Computed values

| Formula | Space group | Case | experiment | Theory | Remark | Result |
|---|---|---|---|---|---|---|
| In2AlGaO6 | Cm | +3% biaxial strain in the (100) plane | - | PBEsol | - | average volume per atom 11.7 A^3/atom |
| ordered Cd0.75Zn0.25Te | #65 | - | - | WC | - | near-Fermi-level density of states (DOS, window half-width ≈ 0.2 eV) 0.270 states/eV per atom |
| WNbZr2C4 | #12 | +1.2% uniaxial strain along [100] | - | PET-OMat-S (machine-learned potential) | - | energy difference ΔE with respect to the unstrained lattice 2.062 meV per atom; axial stress under uniaxial loading (tensile positive) 4.705 GPa |
| wurtzite MgO | P63mc | -2.4% uniaxial strain along [1-100] | unstrained MgO (rocksalt, Fm-3m): highest zone-centre phonon 396.5 cm⁻¹ (single crystal, 295 K, infrared reflectance) | rigid-ion Morse (force field) | without LO-TO splitting | highest-frequency Γ mode without LO–TO splitting 616 cm-1 |
| CoMnTe2 | P-3m1 | - | - | WC | - | net spin moment 0.72 μB/atom |
| lithium oxide | #224 | - | - | r2SCAN+D3(BJ) | - | calculated smallest valence-to-conduction band gap at the same k-point 3.796 eV |
| Zn4SnO5 | #44 | - | - | PBEsol | - | calculated density 5.891 g/cm3; avg. NN distance rNN 2.008 angstrom; unit cell dimension a 3.264 angstrom; unit-cell parameter b 16.98 angstrom; cell length c 4.683 angstrom; avg. NN distance at the Sn site (4 neighbors) 2.284 angstrom |
| zinc-blende BeS | F-43m | -3% uniaxial strain along [001] | - | PET-OMAD-S (machine-learned potential) | - | average volume per atom 14.0 A^3/atom |
| NiCr5Te6 | #164 | - | - | LDA | - | net spin moment 1.13 μB/atom |
| MoTi2NbN4 | #123 | - | - | AM05 | - | near-Fermi-level density of states (DOS, window half-width ≈ 0.2 eV) 0.531 states/eV per atom |
| Co3LaB4O12 | #155 | +1% biaxial strain in the (0001) plane | - | LAK | doubtful | direction-averaged hole mass mh (harmonic mean) 2.541 mₑ |
| MgAuSn | F-43m | on the lattice of MgCuSn | - | PBE | without LO-TO splitting | highest-frequency Γ mode without LO–TO splitting 250 cm-1 |
| Pt3Fe2 | #139 | - | - | PBE | - | net spin moment 1.37 μB/atom |
| W3ZrHf4C8 | #8 | +1.2% biaxial strain in the (001) plane | - | PBE | - | near-Fermi-level density of states (DOS, window half-width ≈ 0.4 eV) 0.262 states/eV per atom |
| ordered Cd0.5Zn0.5Te | #115 | -1.5% uniaxial strain along [100], other dimensions held | - | bond-order (force field) | - | softest optical mode frequency at q = 0 (negative if unstable) 88.79 cm-1 |
| indium disilicate | #12 | - | - | SCAN | - | average electron effective mass 0.37 mₑ |